First-principles data

formula, symmetry, system, method, remark, result, measured
SeTeW, "P63mc, No. 186", "ε_biax = -2.25% in the (0001) plane, all other strains zero", PBE+D3(BJ), -, energy relative to the unstrained structure 14.67 meV per atom; half-trace of the in-plane stress tensor (compression negative) -5.017 GPa, -
Mo3S8Ta, "P-6m2, No. 187", "ε_[0001] = +4.5%, uniaxial", PBE+D3(BJ), -, atomic volume 18 Å³/atom, -
AgIr, "Cmmm, No. 65", -, SevenNet-l3i5 (machine-learned potential), -, heat of formation 0.4 eV atom⁻¹, -
BiCa2O6Ta, "I4/m, No. 87", -, HSE06@PBE, -, calculated direct band gap 3.615 eV, -
ordered ReS1.25Se0.75, "P3m1, No. 156", -, DFT (LDA), -, D(E) averaged from about 0.4 eV below to about 0.4 eV above E_F 0.706 states/eV per atom, -
NbRu2Al, P4/mmm, "+2.4% uniaxial strain along [100], other dimensions held", DFT (LDA), -, calculated bandgap 0.0 eV, -
TiGeSiO6, P2, "-3.6% uniaxial strain along [001], other dimensions held", DFT (r2SCAN), doubtful, m_e* 4.17 m_0, -
GeNi2, "P63/mmc, No. 194", -, AM05, -, atomic volume 11 Å³/atom, -
ordered Ga1.5Al0.5O3, "Cm, No. 8", "uniaxially strained by +2% along [001], zero transverse strain", DFT-PBEsol, -, mean nearest-neighbor separation 1.868 Å; shortest center-to-vertex distance in the Ga coordination polyhedron 1.842 Å; largest Ga–ligand distance in the first coordination shell 2.083 Å, -
MgPdTe4, "P21/c, No. 14", ε_biax = +0.5% in the (010) plane, PET-MAD-S 1.6 (machine-learned potential), -, atomic volume 28 Å³/atom, -
cubic GaSb, -, "ε_biax = +2.4% in the (110) plane, all other strains zero", MACE-MPA-0+D3(BJ) (machine-learned potential), without LO-TO splitting, ω_max(Γ) 198 cm-1, "unstrained GaSb (zinc blende, F-43m): highest zone-centre phonon 225.6 cm⁻¹ (Raman scattering)"
FeMnP8, "Cc, No. 9", -, DFT-PBE, -, largest atomic spin magnetic moment 0.820 Bohr magnetons, -
ordered AlAs0.2Sb0.8, "Imm2, No. 44", -, SevenNet-0+D3(BJ) (machine-learned potential), -, atomic volume 28 Å³/atom, -
MnO4Tl5, "Pmn21, No. 31", -, PBE+U, -, heat of formation -1.0 eV atom⁻¹, -
Ca2CdGe, "Fmmm, No. 69", "uniaxially strained by +2% along [001], zero transverse strain", PET-OMat-S (machine-learned potential), -, energy relative to the unstrained structure 2.077 meV per atom; uniaxial stress σ (positive in tension) 1.224 GPa, -
Ge3NiPd5, "Amm2, No. 38", -, TPSS, -, D(E) averaged from about 0.2 eV below to about 0.2 eV above E_F 0.238 states/eV per atom, -
Cl3NbO, "P42/mnm, No. 136", at 3 gigapascals, r2SCAN+D3(BJ), -, direction-averaged hole mass m_h (harmonic mean) 1.327 m_0, -
SnO, -, sheet, DFT-PBEsol, -, ionisation energy 5.1 eV, -
CoFe, "Cmmm, No. 65", -, PET-OMat-S (machine-learned potential), -, atomic volume 11 Å³/atom, CoFe (Pm-3m): volume 11.66 Å³/atom (diffraction)
NaMnF4, P21/c, -, DFT-PBE, -, net magnetization 0.7 μB per atom, -
S4TaW, -, two-dimensional structure, DFT-PBE, -, heat of formation -0.9 eV atom⁻¹, -
ordered Hf0.25Zr0.75N, "Cmmm, No. 65", -, DFT (LDA), -, D(E) averaged from about 0.2 eV below to about 0.2 eV above E_F 0.334 states/eV per atom, -
Co3Ir3MoTa, "Amm2, No. 38", ε_biax = +0.75% in the (010) plane, DFT-PBEsol, -, largest Co–ligand distance in the first coordination shell 2.835 Å; strain along the (010) plane normal -0.517 %, -
Ge2LaPd2, "I4/mmm, No. 139", -, DFT-PBE, -, atomic volume 20 Å³/atom, -
Ba3F2O5Y2, "I4/mmm, No. 139", -, DFT (LDA), -, direction-averaged hole mass m_h (harmonic mean) 1.081 m_0, -
Pb2ZnSe3, I4/mmm, -, MACE-MPA-0 (machine-learned potential), without LO-TO splitting, ω_max(Γ) 236 cm-1, -
ordered SnSi1.5Ge0.5C2, "R3m, No. 160", -, MACE-MPA-0 (machine-learned potential), -, incompressibility 136 GPa, -
NaTi6Cr2O13, R-3, -, DFT (r2SCAN), -, largest atomic spin magnetic moment 2.790 Bohr magnetons, -
ordered SnS1.5Se0.5, "P3m1, No. 156", at 1 gigapascals, PBE+D3(BJ), -, wavenumber of the lowest-lying optical phonon at the Brillouin zone centre (negative if imaginary) 33.69 cm-1, -
TaNbW2S8, P1, -, r2SCAN+D3(BJ), -, atomic volume 19 Å³/atom, -
C2In2Mn3Re3, "P4mm, No. 99", ε_biax = +1% in the (110) plane, DFT-PBEsol, not the ground state, strain along the (110) plane normal -0.944 %, -
ordered Cd0.5Hg0.5Te, "P4/mmm, No. 123", "ε_[001] = +1.5%, uniaxial", DFT-PBE, -, calculated bandgap 0.0 eV, -